Calculated properties

DFT-HSE06 run on Ca2SeTe (No. 166), (11-20) slab, 8.7 Å thin film finished: theoretical energy band gap = 2.67 eV
DFT-PBEsol run on rhombohedral indium oxide, (0001) slab, 4.9 Å thin film finished: surface formation energy = 1.25 J/m^2
optB88-vdW run on Sr2LaRuO6 (R-3) finished: enthalpy of formation = -2.76 eV per atom
PBEsol+D3(BJ) run on Sb2STe2 (No. 160), sheet, 2-layer-thick film (remark: doubtful) finished: VBM depth below vacuum = 4.10 eV
rigid-ion Morse (force field) run on lithium metasilicate (Li2SiO3) (No. 36), (110) slab, 4.6 Å thin film finished: surface formation energy = 1.79 J/m^2
rSCAN run on Ba2SrHf2TiO9 (No. 65) finished: harmonic average of the effective mass of holes over crystal directions = 1.505 m_0
DFT-r2SCAN run on AlGaH6 (No. 74) finished: cell volume per atom = 11.8 A^3/atom
MS2 run on bcc niobium, (001) slab, 4.9 Å thin film (remark: doubtful: it includes the strain energy of another functional's geometry) finished: surface formation energy = 2.55 J/m^2; vs experiment: Nb (Im-3m): mean surface energy 2.1 J/m² (high temperature, printed temperature unit doubtful)
PBE+D3(BJ) run on MgZnO2 (No. 26) finished: cell volume per atom = 12.1 A^3/atom
DFT-PBEsol run on In2AlP2Sb (No. 164) finished: K0 = 75 GPa
PBE+D3(BJ) run on CuBi (No. 194), (10-10) slab, 15.0 Å thin film finished: N(E) within ~0.2 eV of EF = 0.324 states/eV per atom
DFT-PBE run on NaNiSe2 (No. 15), (001) slab, 7.3 Å thin film finished: N(E) within ~0.2 eV of EF = 0.683 states/eV per atom
DFT-PBE run on rock-salt strontium sulfide (No. 225), (110) slab, 4.2 Å thin film finished: electron affinity = 1.97 eV
DFT-PBEsol run on Ni2In3 (P-3m1), (0001) surface, 15.8 Å film finished: work function = 4.28 eV
EAM (force field) run on FeNi2 (I4/mmm) finished: Hill-averaged shear modulus GH = 140.1 GPa, Young's modulus (Voigt–Reuss–Hill average) = 359.7 GPa, C11 = 447.4 GPa, C12 = 106.0 GPa, C13 = 257.3 GPa, C33 = 393.6 GPa
optB88-vdW run on Pt2Ni2SiGe3 (No. 6) finished: N(E) within ~0.4 eV of EF = 0.335 states/eV per atom
HSE06@PBE run on zinc-blende SiGe (F-43m), (110) surface, 9.9 Å film, hydrogen-capped finished: electron affinity = 3.16 eV
DFT-PBE run on PdNiSi2 (No. 31), (100) slab, 10.1 Å thin film finished: work function = 4.65 eV
DFT-PBEsol run on CeMn2Ge2 (No. 139), (100) slab, 7.9 Å thin film (remark: doubtful) finished: total magnetic moment per atom = 0.76 μ_B/atom
HSE06@PBE run on beta-indium monoselenide (No. 194), sheet, 3-layer-thick film finished: electron affinity = 4.51 eV; vs experiment: InSe (layered, R3m): electron affinity 4.45 eV (few layers)
DFT (LDA) run on In4Ga6ScAlN12 (No. 8) finished: average electron effective mass = 0.11 m_0
r²SCAN+D4 run on dicalcium nitride (Ca2N) (No. 166), (11-20) slab, 7.2 Å thin film (remark: doubtful: it includes the strain energy of another functional's geometry) finished: surface formation energy = 0.91 J/m^2
DFT-PBEsol run on palladium (Pd) (No. 225) (remark: doubtful) finished: N(E) within ~0.4 eV of EF = 1.587 states/eV per atom
DFT-PBEsol run on half-Heusler MnPtSb, As substitutional on Sb (As_{Sb}), 1 in every 8 substituted (remark: doubtful: the average over energy may be far from the value at the Fermi level itself, and can even change the other way) finished: spin polarization ratio near the Fermi energy = 76.21 %
DFT-r2SCAN run on AlVC2 (No. 160), Pb substitutional on Al (Pb_{Al}), 1 in every 7 substituted (remark: doubtful: it includes the strain energy of another functional's geometry) finished: substitution energy = 3.47 eV
DFT-PBE run on NaLiH4N2 (No. 43), (010) slab, 8.4 Å thin film (remark: doubtful: it includes the strain energy of another functional's geometry) finished: surface formation energy = 0.18 J/m^2
DFT-r2SCAN run on stannite copper cobalt tin sulfide, neutral vacant Sn site (Va_{Sn}), 32-atom supercell, referenced to the pure elements (remark: doubtful: it includes the strain energy of another functional's geometry) finished: defect formation energy = 2.88 eV
DFT-r2SCAN run on TiW (No. 65), (100) slab, 7.9 Å thin film finished: N(E) within ~0.2 eV of EF = 1.200 states/eV per atom
HSE06@PBE run on AlSb (F-43m), (110) surface, 6.6 Å film finished: VBM depth below vacuum = 5.24 eV; vs experiment: ionisation energy 5.22 eV ((110) face)
DFT-PBEsol run on wurtzite GaN (P63mc), (10-10) surface, 5.5 Å film finished: electron affinity = 3.87 eV; vs experiment: electron affinity 4.06 eV ((10-10) face, scanning tunnelling spectroscopy in vacuum)
vdW-DF-C09 run on δ′-niobium nitride, P substitutional on N (P_{N}), 1 in every 18 substituted finished: N(E) within ~0.4 eV of EF = 0.237 states/eV per atom
DFT-r2SCAN run on LiMg2Pt (No. 225), (110) slab, 11.3 Å thin film finished: N(E) within ~0.2 eV of EF = 0.376 states/eV per atom